GGA-PBE predicts that a Bi_Te center in magnesium telluride (Cmc2_1) (+1.5% (10-10) epitaxial strain, dopant fraction 1/16) has a net spin magnetisation per cell of 0.997 Bohr magnetons and a highest spin moment of any atom of 0.294 Bohr magnetons. WC predicts that the (11-20) surface of In3Ga2As5 (Cm) (6.3 Å film) has an E_vac − E_VBM of 4.98 eV. GGA-PBEsol gives a neutral V_N center (next to 4 Hf and 2 Ti) in HfTiN2 (P4/mmm) (32-site supercell, all Δμ = 0 relative to the elemental phases) a defect formation enthalpy ΔHf of 3.63 eV. r2SCAN+rVV10 gives a neutral V_In center (site 2 of 2) in Sc4In3N7 (C2/m) (supercell of 28 atoms) (remark: doubtful: the moment doesn't fit the electron count, so bands are partly filled on this k-mesh) a net spin magnetisation per cell of 2.84 Bohr magnetons and a highest spin moment of any atom of 0.330 Bohr magnetons. rSCAN predicts that a (110)-oriented surface of zinc-blende SiGe (film thickness: 3.9 Å, termination: H) has an E_vac − E_VBM of 5.20 eV. LDA predicts that a neutral Hf vacancy in rock-salt HfC (Fm-3m) (32-atom cell) has a density of states within about 0.4 eV of the Fermi energy of 0.247 states/eV per atom. GGA-PBEsol gives Li2CuAgGa4S8 (Amm2) an Ag–neighbour distance averaged over the 4 closest atoms of 2.463 angstrom. PW91 gives a Ga_Si center (site 2 of 5) in Si5C3Ge2 (Cm) (1 out of 15) a density of states within about 0.4 eV of the Fermi energy of 0.169 states/eV per atom. LDA predicts that a neutral Si-on-Ge antisite (next to 4 Si) in Ge3Si3C2 (R3m) (32-atom cell) has a density of states within about 0.4 eV of the Fermi energy of 0.166 states/eV per atom. GGA-PBEsol predicts that a (001)-oriented surface of CdSe2O5 (C2/c) (13.1 Å slab) has an E_vac − E_VBM of 6.64 eV. GGA-PBE predicts that an Au_Ag center in silver (6.25% Au doping) has a lattice parameter a of 4.149 angstrom, an average distance from the dopant site to its 12 nearest neighbors of 2.934 angstrom and a relative change in volume per atom of 0.026 %. GGA-PBE predicts that a (100)-oriented surface of TiNbO4 (I-4m2) (5.9 Å slab) has a density of states within about 0.2 eV of the Fermi energy of 0.353 states/eV per atom, a spin polarization near the Fermi level of 19.83 % and a highest spin moment of any atom of 0.170 Bohr magnetons. r²SCAN gives a (010)-oriented surface of calcium diantimonide (P2_1/m) (4.3 Å slab) a surface formation energy of 0.52 J/m². PET-OMat-S (machine-learned potential) predicts that Na3MnCPO7 (P2_1/m) has a volume of 12.5 A^3/atom. In the lab, Na3MnCPO7 (P21/m) shows a volume of 12.01 Å³/atom (300 K, diffraction). MACE-MPA-0 (machine-learned potential) gives CrB-type calcium monosilicide a volume of 23.6 A^3/atom. When CaSi (Cmcm) is measured, the volume is 24.22 Å³/atom (diffraction). LDA predicts that a (110)-oriented surface of beta1-NiZn (9.6 Å slab) has a WF of 4.75 eV. PBE+D3 predicts that a sheet of AlOCl (Pmmn) (3 layers) has an electron affinity of 2.18 eV. HSE06@PBE gives the (11-20) surface of MgZnO2 (R-3m) (6.0 Å film) an electron affinity of 3.45 eV. r²SCAN gives Sr6MgCdIr2O12 (R32) (remark: doubtful: it includes the strain energy of another functional's geometry) an E_mix (ref. Sr3CdIrO6 and Sr3MgIrO6, both R-3c) of 2.871 meV atom⁻¹. r²SCAN gives Ba2Ca2HfTi3O12 (P-4) (remark: doubtful: it includes the strain energy of another functional's geometry) an E_mix (ref. BaCaTi2O6 and BaCaHf2O6, both I-42m) of 5.491 meV atom⁻¹. HSE06@PBE gives a (001)-oriented surface of alpha-cristobalite silica (7.1 Å slab) a calculated lowest direct bandgap of 5.371 eV. Measurements on bulk SiO2 (P42/mnm) find an optical gap of 8.75 eV (single crystal, 290 K, optical absorption threshold). GGA-PBEsol predicts that nickel monoaluminide (R-3m) has a lattice parameter a of 2.700 angstrom, a length of lattice vector c of 11.59 angstrom, a calculated density of 5.834 g/cm3, an avg. NN distance rNN of 2.482 angstrom and a shortest interatomic contact of 2.482 angstrom. When NiAl (Pm-3m) is measured, the density is 5.86 g/cm³. SCAN predicts that a Mn_Si center in Ge7Si (P3m1) (1 out of 4) (remark: doubtful: it includes the strain energy of another functional's geometry) has a substitutional energy of 1.07 eV. LDA predicts that a neutral Nb_Ta center in TaNbN2 (P-6m2) (supercell of 36 atoms) has a mean radial shift ⟨Δr⟩ of the defect's first neighbours (negative if inward) of 0.009 angstrom and a maximum displacement of a host atom from its unrelaxed position of 0.009 angstrom. PET-MAD-S 1.6 (machine-learned potential) gives a (001)-oriented surface of rock-salt magnesium selenide (Fm-3m) (13.6 Å slab) a surface formation energy of 0.42 J/m². GGA-PBE predicts that a (11-20)-oriented surface of PdAuSn2 (P-3m1) (6.4 Å slab) has a surface formation energy of 0.74 J/m². RPBE predicts that a (100) film of Al2O3 (about 12 Å thick) has an electron affinity of 2.24 eV. PET-OMat-S (machine-learned potential) gives a (010)-oriented surface of WMoO5 (Amm2) (9.3 Å slab) a surface formation energy of 0.75 J/m². GGA-PBEsol predicts that hexagonal WSi2 (P6422) (remark: doubtful: it includes the strain energy of another functional's geometry) has a heat of formation of -0.38 eV/atom. In experiments on WSi2 (I4/mmm), the formation enthalpy is -91.8 kJ/mol. r²SCAN predicts that a (0001)-oriented surface of ruthenium (8.5 Å slab) has a density of states within about 0.2 eV of the Fermi energy of 1.164 states/eV per atom. LDA predicts that a (001)-oriented surface of FeTi2S4 (C2/m) (5.0 Å slab) (remark: doubtful) has a surface formation energy of 1.84 J/m². GGA-PBE predicts that a (010)-oriented surface of Fe5Ni (Cmmm) (5.9 Å slab) has a WF of 4.66 eV.